DFT-r2SCAN run on MnTi2S6 (P-3m1) (remark: the magnetic order is undecided) finished: magnetic moment = 0.33 μB per atom
DFT-r2SCAN run on Sr2O(CN2) (Ibam) finished: magnetic moment = 0.00 μB per atom
r²SCAN+rVV10 run on Tl2GeS3 (P-1) finished: magnetic moment = 0.00 μB per atom
DFT-r2SCAN run on double perovskite Ba2NiWO6 finished: magnetic moment = 0.00 μB per atom
r²SCAN+U run on Fe2TiO5 (C2/c) finished: magnetic moment = 0.00 μB per atom
r²SCAN+rVV10 run on LiInSi2O6 (C2/c) finished: magnetic moment = 0.00 μB per atom
DFT-PBEsol run on Sc6S5 (C2/m) finished: magnetic moment = 0.00 μB per atom
DFT-r2SCAN run on Fe3Sn4 (C2/m) finished: magnetic moment = 0.00 μB per atom
DFT-r2SCAN run on Ba5Y8Mn4O21 (I4/m) finished: magnetic moment = 0.00 μB per atom
DFT-r2SCAN run on Ti4TaRe (C2/m) (remark: the magnetic order is undecided) finished: magnetic moment = 0.00 μB per atom
r²SCAN+rVV10 run on InGaSeS2 (R3m) finished: magnetic moment = 0.00 μB per atom
r²SCAN+rVV10 run on Ca2NCl (R-3m) finished: magnetic moment = 0.00 μB per atom
LAK run on Ba2SrZn2P4 (C2/m) finished: magnetic moment = 0.00 μB per atom
r²SCAN+rVV10 run on KSbS2 (C2/c) finished: magnetic moment = 0.00 μB per atom
DFT-r2SCAN run on YMoN3 (C2/c) finished: magnetic moment = 0.00 μB per atom
HSE06+D3 run on ScInS3 (Cmc21) finished: magnetic moment = 0.00 μB per atom
DFT-r2SCAN run on CoNi (Fd-3m) finished: magnetic moment = 1.26 μB per atom; vs lab value: CoNi (alloy, Fm-3m): saturation moment per atom = 1.235 μB (magnetic induction)
DFT-r2SCAN run on Mn5Ge (Cmmm) (remark: the magnetic order is undecided) finished: magnetic moment = 0.40 μB per atom
r²SCAN+rVV10 run on Sc3Si5 (P-62m) finished: magnetic moment = 0.00 μB per atom
DFT-r2SCAN run on Ca4Ga3Ge (Pmm2) finished: magnetic moment = 0.00 μB per atom
DFT-r2SCAN run on Ca3Ti2O7 (Cmc21) finished: magnetic moment = 0.00 μB per atom
DFT-r2SCAN run on Pt11In5 (P2/m) finished: magnetic moment = 0.00 μB per atom
revTPSS run on NaPtPb2 (Cmcm) finished: magnetic moment = 0.00 μB per atom
r²SCAN+rVV10 run on CaPdSb (Pnma) finished: magnetic moment = 0.00 μB per atom